DFT results

Calculations on a (100)-oriented CsNa2H3 surface (Immm, no. 71) (8.2 Å slab) with DFT-HSE06 yield a theoretical band gap of 3.8 eV.

With HSE12s, we obtain for a (100)-oriented BaZrN2 surface (P4/nmm, no. 129) (10.3 Å slab) a theoretical band gap of 2.0 eV. As measured, bulk BaZrN2 (P4/nmm) has a band gap of 1.97 eV (polycrystal, optical absorption edge).

With HSE06+D3(BJ), we obtain for an isolated sheet of Bi2In2Sb2Te9 (C2/m, no. 12) (2L) a theoretical band gap of 0.6 eV.

Calculations on a (100)-oriented HfFe4Ge2 surface (P4_2/mnm, no. 136) (10.4 Å slab) with DFT-HSE06 yield a theoretical band gap of 0.0 eV.

With DFT-HSE06, we obtain for a (100)-oriented Y2Pd2Au surface (P4/mbm, no. 127) (14.8 Å slab) a theoretical band gap of 0.0 eV.

With DFT-PBEsol, we obtain for a (100)-oriented PrCu2Si2 surface (I4/mmm, no. 139) (6.0 Å slab) a theoretical band gap of 0.0 eV. In the lab, bulk PrCu2Si2 (I4/mmm) shows a band gap of 0 eV (a metal, no gap).

Calculations on a (11-20)-oriented Mn2AuC surface (R-3m, no. 166) (8.6 Å slab) with HSE03 yield a theoretical band gap of 0.0 eV.

With DFT-PBEsol, we obtain for a (11-20)-oriented InBi surface (P6_3mc, no. 186) (7.1 Å slab) a theoretical band gap of 0.4 eV.